Within DFT-HSE06, tetragonal calcium titanate ([110] axis strained uniaxially by +0.75%) (remark: doubtful) is found to have a harmonic mean of the directional hole effective masses of 1.743 m_0.

orthorhombic indium oxide (In2O3) in Cmc2_1, #36 (biaxially strained by +3% in the (001) plane) was studied in r2SCAN+rVV10, where its cell volume per atom equals 19 A^3/atom. Experimentally, unstrained In2O3 (R-3c) has a volume of 12.61 Å³/atom (diffraction).